rock-salt scandium monosulphide (Fm-3m); anisotropic Eliashberg theory in r²SCAN; anisotropic Eliashberg T_c (r2SCAN) 8.8 K [experiment: superconducting temperature = 4.8 K (by specific heat, on a polycrystal)]
AuCu3-type YIn3 (Pm-3m); anisotropic Eliashberg theory in r²SCAN; anisotropic Eliashberg T_c (r2SCAN) 1.0 K [experiment: superconducting temperature = 0.78 K (L1_2)]
tetragonal Sc4AsS3 (I4/mmm); anisotropic Eliashberg theory in r²SCAN; anisotropic Eliashberg T_c (r2SCAN) 2.0 K
ZrGa3 (I4/mmm); anisotropic Eliashberg theory in r²SCAN; anisotropic Eliashberg T_c (r2SCAN) 0.0 K
monoclinic Ho5S7 (C2/m); anisotropic Eliashberg theory in r²SCAN; anisotropic Eliashberg T_c (r2SCAN) 0.0 K
Ti2InC MAX phase; anisotropic Eliashberg theory in r²SCAN; anisotropic Eliashberg T_c (r2SCAN) 0.0 K [experiment: superconducting temperature = 3.1 K]
orthorhombic Y4ThAs5 (Immm); anisotropic Eliashberg theory in r²SCAN; anisotropic Eliashberg T_c (r2SCAN) 0.0 K
tetragonal Ti4CO (I4_1md); anisotropic Eliashberg theory in r²SCAN; anisotropic Eliashberg T_c (r2SCAN) 0.0 K
PdGa (P213); anisotropic Eliashberg theory in r²SCAN; anisotropic Eliashberg T_c (r2SCAN) 0.0 K
orthorhombic WCoB (Pnma); anisotropic Eliashberg theory in r²SCAN; anisotropic Eliashberg T_c (r2SCAN) 0.0 K
Zr4BN3 (Pm-3m); anisotropic Eliashberg theory in r²SCAN; anisotropic Eliashberg T_c (r2SCAN) 5.6 K
monoclinic Sc3SbS2 (C2/c); anisotropic Eliashberg theory in r²SCAN; anisotropic Eliashberg T_c (r2SCAN) 2.0 K
orthorhombic molybdenum boron carbide (Cmcm); anisotropic Eliashberg theory in r²SCAN; anisotropic Eliashberg T_c (r2SCAN) 13.6 K [experiment: superconducting temperature = 5.4 K]
rock-salt gallium monotelluride; anisotropic Eliashberg theory in r²SCAN; anisotropic Eliashberg T_c (r2SCAN) 3.4 K
rhombohedral HfZrN2 (R-3m); anisotropic Eliashberg theory in r²SCAN; anisotropic Eliashberg T_c (r2SCAN) 13.4 K
orthorhombic La5CoGa2 (Pbam); anisotropic Eliashberg theory in r²SCAN; anisotropic Eliashberg T_c (r2SCAN) 4.3 K
Zr2AlN (P63/mmc); anisotropic Eliashberg theory in r²SCAN; anisotropic Eliashberg T_c (r2SCAN) 0.4 K
orthorhombic platinum monogermanide; anisotropic Eliashberg theory in r²SCAN; anisotropic Eliashberg T_c (r2SCAN) 0.1 K [experiment: superconducting temperature = 0.4 K]
Cu3Zn4Ga (P-6m2); anisotropic Eliashberg theory in r²SCAN; anisotropic Eliashberg T_c (r2SCAN) 0.0 K
orthorhombic Sr3Sn5 (Cmcm); anisotropic Eliashberg theory in r²SCAN; anisotropic Eliashberg T_c (r2SCAN) 1.1 K
orthorhombic BaAgIn4 (Cmcm); anisotropic Eliashberg theory in r²SCAN; anisotropic Eliashberg T_c (r2SCAN) 1.0 K
monoclinic Zr5NbC6 (C2/m); anisotropic Eliashberg theory in r²SCAN; anisotropic Eliashberg T_c (r2SCAN) 0.3 K
Ti2InN MAX phase; anisotropic Eliashberg theory in r²SCAN; anisotropic Eliashberg T_c (r2SCAN) 1.9 K [experiment: superconducting temperature = 7.3 K (Cr2AlC type, polycrystal, resistivity)]
MgTi2N3 (P-3m1); anisotropic Eliashberg theory in r²SCAN; anisotropic Eliashberg T_c (r2SCAN) 11.8 K
tetragonal Pt7CdSb2 (I4/mmm); anisotropic Eliashberg theory in r²SCAN; anisotropic Eliashberg T_c (r2SCAN) 0.0 K
orthorhombic Ca2InN (Cmcm); anisotropic Eliashberg theory in r²SCAN; anisotropic Eliashberg T_c (r2SCAN) 3.9 K [experiment: superconducting temperature = 0.6 K (from the heat capacity's jump, on a polycrystal)]
rhombohedral Ta2Al4C5 (R-3m); anisotropic Eliashberg theory in r²SCAN; anisotropic Eliashberg T_c (r2SCAN) 8.2 K
hexagonal ScNi2Ge (P6_3/mmc); anisotropic Eliashberg theory in r²SCAN; anisotropic Eliashberg T_c (r2SCAN) 0.0 K
orthorhombic HoPtGe (Pnma); anisotropic Eliashberg theory in r²SCAN; anisotropic Eliashberg T_c (r2SCAN) 1.1 K
monoclinic Ti8N2H (C2/m); anisotropic Eliashberg theory in r²SCAN; anisotropic Eliashberg T_c (r2SCAN) 1.5 K
orthorhombic Mg3Ag3Ga8 (Immm); anisotropic Eliashberg theory in r²SCAN; anisotropic Eliashberg T_c (r2SCAN) 0.2 K
Zr2TaC3 (I4/mmm); anisotropic Eliashberg theory in r²SCAN; anisotropic Eliashberg T_c (r2SCAN) 5.3 K